{"compound": "Se7Y4", "space_group": "P-42m", "method": "optB86b-vdW", "volume per atom [Å3/atom]": 24}
{"compound": "Pb2Pt", "space_group": "I4/mcm", "method": "PBEsol", "volume per atom [Å3/atom]": 23}
{"compound": "lorenzenite (Na2O9Si2Ti2)", "method": "r2SCAN", "volume per atom [Å3/atom]": 11, "experiment": "volume = 11.04 Å³/atom (diffraction)"}
{"compound": "CsAgZrTe3", "space_group": "Cmcm", "method": "r²SCAN+rVV10", "volume per atom [Å3/atom]": 33}
{"compound": "Y15FeO16(O2)8", "space_group": "Cm", "method": "r2SCAN", "volume per atom [Å3/atom]": 13}
{"compound": "BeS4Zn3", "space_group": "I-42m", "method": "r2SCAN", "volume per atom [Å3/atom]": 18}
{"compound": "In2Ga3P3Te3", "space_group": "Cm", "method": "HSE06", "volume per atom [Å3/atom]": 27}
{"compound": "Cr2Ni", "space_group": "P42/mnm", "method": "r2SCAN", "volume per atom [Å3/atom]": 12}
{"compound": "IrMn3Nb2", "space_group": "P63/mmc", "method": "r2SCAN", "volume per atom [Å3/atom]": 15}
{"compound": "Ca4GeN4", "space_group": "P21/c", "method": "r2SCAN", "volume per atom [Å3/atom]": 15}
{"compound": "CsSbSe2", "space_group": "P21/c", "method": "r²SCAN+rVV10", "volume per atom [Å3/atom]": 35, "experiment": "volume = 35.65 Å³/atom (diffraction)"}
{"compound": "GeNiO6Te", "space_group": "P-31c", "method": "r²SCAN+U", "volume per atom [Å3/atom]": 11}
{"compound": "Co8LaP8Pr3", "space_group": "P4/mmm", "method": "r2SCAN", "volume per atom [Å3/atom]": 16}
{"compound": "Nb5Sn", "space_group": "P-3m1", "method": "r2SCAN", "volume per atom [Å3/atom]": 18}
{"compound": "Ti6Ga2O", "space_group": "C2/m", "system": "no spin", "method": "r2SCAN", "volume per atom [Å3/atom]": 15}
{"compound": "Mg8Cd8OTe3Se12", "space_group": "C2", "method": "HSEsol", "volume per atom [Å3/atom]": 27}
{"compound": "low-temperature O5V3", "method": "r²SCAN+U+rVV10", "volume per atom [Å3/atom]": 10, "experiment": "volume = 10.24 Å³/atom (diffraction)"}
{"compound": "B144Mg15N16Sr", "space_group": "R3m", "method": "r2SCAN", "volume per atom [Å3/atom]": 8}
{"compound": "AsBi3Pt2", "space_group": "P21", "system": "spin polarisation off", "method": "r2SCAN", "volume per atom [Å3/atom]": 24}
{"compound": "AsCoS", "space_group": "Pmn21", "method": "r2SCAN", "volume per atom [Å3/atom]": 15, "experiment": "AsCoS (Pca21): volume = 14.49 Å³/atom (diffraction)"}
{"compound": "S3SeZn4", "space_group": "R3m", "method": "r²SCAN+rVV10", "volume per atom [Å3/atom]": 20}
{"compound": "InO4V-III", "method": "PBE0", "volume per atom [Å3/atom]": 14, "experiment": "volume = 13.53 Å³/atom (diffraction)"}
{"compound": "V5Te8", "space_group": "C2/m", "method": "r²SCAN+rVV10", "volume per atom [Å3/atom]": 25}
{"compound": "Cl6Cs2GdNa double perovskite", "method": "r2SCAN", "volume per atom [Å3/atom]": 32}